DFT results

With r²SCAN, we obtain for MoGaO4 (space group Cmmm) a N(E) within ~0.2 eV of EF of 0.203 states/eV per atom, a shear modulus (VRH average) of 119.7 GPa, a Young's modulus (Voigt–Reuss–Hill average) of 308.3 GPa, a Hill-averaged Poisson ratio of 0.287, a vL (polycrystal) of 8.137 km/s and a transverse sound velocity vt of the polycrystalline aggregate of 4.444 km/s.
Calculations on Zr2AuAl (space group I4/mmm) with SCAN+rVV10 yield a formation energy from the elements of -0.66 eV per atom.
With PBEsol, we obtain for Ru6CoAg (space group Pm-3) a N(E) within ~0.2 eV of EF of 1.283 states/eV per atom, a spin polarisation near the Fermi level of 7.50 % and a maximum site-projected spin moment of 1.299 Bohr magnetons.
With DD-RSH-CAM, we obtain for gamma-Mg2GeO4 (at 5 GPa) a calculated E_gap of 7.49 eV. Experimentally, Mg2GeO4 (spinel, Fd-3m) has an optical gap of 5.1 eV (film, spectroscopic ellipsometry).
With SG4, we obtain for ScAuAl (space group P-62c) a cell volume per atom of 18.1 A^3/atom.
Calculations on CSe2 (space group R-3c) (at 1 GPa) with HSE06+D3 yield a calculated Eg (direct) of 2.978 eV and a median optical transition energy of 4.409 eV.
With PBEsol, we obtain for PdAu6In (space group I4/mmm) a formation energy from the elements of -0.15 eV per atom.
Calculations on C28H16N2 (space group C2/c) (at 1.5 GPa) with vdW-DF2 yield a cell volume per atom of 9.6 A^3/atom. When C28H16N2 (C2/c) at ambient pressure is measured, the volume is 10.38 Å³/atom (190 K, diffraction).